Compound, Space group, Case, measured, Functional, Remark, Result
Ca2Pt2Pd2P3, I-4m2, "neutral antisite Ca on the Pt sublattice (Ca_Pt), 36-atom host supercell", -, rev-vdW-DF2, -, density of states within about 0.4 eV of the Fermi energy 0.378 states/eV per atom
orthorhombic BaCu2Se2, -, -, "a = 9.575, b = 4.202, c = 10.755 Å (295 K, powder XRD, on the paper's own axes)", DFT (PBEsol), -, average nearest-neighbour interatomic distance 2.582 angstrom; a 9.404 angstrom; unit-cell parameter b 4.150 angstrom; cell parameter along the c axis 10.65 angstrom; avg. distance from Se to its 4 NNs 2.479 angstrom
strontium metasilicate (SrSiO3), Pm-3m, -, -, MGGAC, -, theoretical width of the largest electronic gap close to E_F 4.414 eV; theoretical ε(lowest unoccupied) − ε(highest occupied) 4.414 eV
Mg2La3In, P4/mmm, "(110) slab, 13.8 Å thick", -, DFT (PBEsol), -, density of states within about 0.2 eV of the Fermi energy 1.103 states/eV per atom
MgSc2B6, -, "thin (10-10)-oriented layer, ~14 Å thick ({11-20} of the parent hexagonal lattice), outermost Sc replaced by Zr", -, HSE06 hybrid DFT, -, electron work function 3.85 eV
MgBeZn2O4, I-42m, "neutral missing Zn atom (v_Zn), 40-atom supercell, elemental reference states", -, rMS-RPBEl, doubtful: it includes the strain energy of another functional's geometry, E_form 5.06 eV
BaBiS2F, P4/nmm, "(100) surface, 6.3 Å film", -, r2SCAN meta-GGA, -, CBM depth below vacuum 4.00 eV
kesterite Cu2ZnGeTe4, -, "substitutional Mn on the Ge site (Mn_Ge), 1-in-4 replacement", -, r2SCAN meta-GGA, "doubtful: the moment doesn't fit the electron count, so bands are partly filled on this k-mesh", theoretical width of the largest electronic gap close to E_F 0.288 eV; theoretical ε(lowest unoccupied) − ε(highest occupied) 0.000 eV